When wurtzite AlN (ε_[11-20] = -3%, uniaxial) is calculated with revPBE+D3 (remark: doubtful: it includes the strain energy of another functional's geometry), the energy relative to the unstrained cell is 2.352 meV/atom. When rhombohedral PbSiP2 (space group R3m, #160) is calculated with optB88-vdW, the calculated smallest direct gap is 0.612 eV. As measured, AgAsSe2 (R-3m) at ambient pressure has a = 3.915, c = 20.376 Å (diffraction). When rhombohedral AgAsSe2 (space group R-3m, #166) (at 0.5 GPa) is calculated with r²SCAN, the lattice constant a is 3.885 Å, the lattice constant c is 19.54 Å, the density is 6.646 g/cm³, the mean distance to the nearest neighbour is 2.748 Å, the shortest distance from As to its first shell of neighbours is 2.723 Å and the longest distance from As to its first shell of neighbours is 2.723 Å. We ran PBE on trigonal B2NP (space group P3m1, #156) and found that its hole mass (harmonic mean over directions) is 0.327 m_e. We ran PBE+D3(BJ) on VSn2Se6 (space group P-3m1) (+3.38% shear strain between [11-20] and [0001]) and found that its density of states within about 0.2 eV of the Fermi level is 0.367 states/eV per atom, its spin polarisation near the Fermi level is 68.97 %, its largest spin moment on one atom is 1.452 μB, its energy relative to the unstrained cell is 1.005 meV/atom and its shear stress is 0.402 GPa. We ran PBEsol on tetragonal Ca2HfRuO6 (space group I4/m, #87) (same cell size and shape as Sr2HfRuO6) and found that its mean distance to the nearest neighbour is 2.102 Å and its mean distance from the Ca site to its 12 nearest neighbours is 2.834 Å. When monoclinic ordered In0.5Ga1.5O3 (space group Cm, #8) (ε_[100] = -1%, uniaxial) is calculated with PBE, the mean electron effective mass is 0.20 electron masses. We ran PBE on an isolated sheet of GaSbSe3 (remark: doubtful) and found that its electron affinity is 5.01 eV. In experiments on In3PAs2 (alloy, F-43m), the band gap is 0.7 eV (0 K, transmission edge and photoluminescence). We ran PBEsol+D3(BJ) on orthorhombic In3PAs2 (space group Imm2, #44) (remark: doubtful: the gap is so narrow that the bands may be crossed or inverted) and found that its calculated band gap is 0.10 eV. We ran PBEsol on tetragonal ordered Mn3Sn0.5Ge0.5C (space group P4/mmm, #123) (-3% (001) biaxial strain) and found that its density of states within about 0.2 eV of the Fermi level is 0.683 states/eV per atom, its spin polarisation near the Fermi level is -37.56 %, its largest spin moment on one atom is 1.072 μB, its energy relative to the unstrained cell is 37.52 meV/atom and its mean in-plane stress, positive in tension is -19.57 GPa. When a sheet of NiO (+2.4% uniaxial strain in its plane, at right angles to a shortest lattice vector) is calculated with PET-OMat-S (machine-learned potential), the energy relative to the unstrained cell is 3.801 meV/atom and the uniaxial stress, positive in tension is 1.323 N/m. When ReSSe (space group P63mc) is calculated with PBE+D3(BJ), the density is 9.207 g/cm³, the mean distance to the nearest neighbour is 2.434 Å, the lattice constant a is 3.135 Å, the lattice constant c is 12.60 Å and the mean distance from the Re site to its 6 nearest neighbours is 2.470 Å. When AgBiAsI (space group R3m) (on the lattice of AgBiPI) is calculated with PBE+D3(BJ), the mean distance to the nearest neighbour is 2.832 Å and the mean distance from the As site to its 6 nearest neighbours is 2.805 Å. In the lab, unstrained CdF2 (cubic fluorite, Fm-3m) shows a band gap of 8.0 eV. When fluorite CdF2 (-1.2% (001) biaxial strain) is calculated with PBE, the calculated band gap is 2.92 eV. When rhombohedral Co3NiGe4 (space group R3, #146) (+0.8% (0001) biaxial strain) is calculated with PBEsol, the lattice constant a is 6.530 Å, the lattice constant c is 7.914 Å, the density is 8.966 g/cm³, the mean distance to the nearest neighbour is 2.374 Å, the shortest distance from Co to its first shell of neighbours is 2.370 Å and the longest distance from Co to its first shell of neighbours is 2.875 Å. When WMoS4 (space group R3m) (+3% biaxial strain in the (0001) plane) is calculated with LDA (remark: doubtful: the gap is so narrow that the bands may be inverted), the hole mass (harmonic mean over directions) is 0.533 m_e. We ran AM05 on orthorhombic SnPbO3 (space group Amm2, #38) (-1.2% (001) biaxial strain) (remark: doubtful) and found that its hole mass (harmonic mean over directions) is 0.985 m_e. We ran SevenNet-l3i5 (machine-learned potential) on tetragonal Sr2HfRuO6 (space group P4/mmm, #123) (+1.5% (110) biaxial strain) and found that its volume is 13.6 Å³ per atom. We ran PBE+D3(BJ) on tetragonal Al3PAs2 (space group I-4m2, #119) and found that its elastic Debye temperature is 424.8 K. We ran PET-OMat-S (machine-learned potential) on monoclinic ordered Al0.5Ga0.5P0.25As0.75 (space group Pm, #6) and found that its lowest optical phonon at the zone centre (negative if imaginary) is 77.25 cm⁻¹. We ran HSE06@PBE on SnSiO4 (space group C2) (-2.4% biaxial strain in the (010) plane) and found that its calculated band gap is 4.21 eV. When cubic HfNF (space group F-43m, #216) is calculated with HSE06, the calculated band gap is 5.38 eV. When Cr2FeRuN (space group P4/mmm) (-1% biaxial strain in the (110) plane) is calculated with PBEsol, the lattice constant a is 3.761 Å, the lattice constant c is 3.623 Å, the density is 8.908 g/cm³, the mean distance to the nearest neighbour is 1.999 Å, the shortest distance from N to its first shell of neighbours is 1.811 Å and the longest distance from N to its first shell of neighbours is 1.881 Å. We ran SevenNet-0 (machine-learned potential) on trigonal InGaAlSb3 (space group P3m1, #156) and found that its volume is 32.2 Å³ per atom.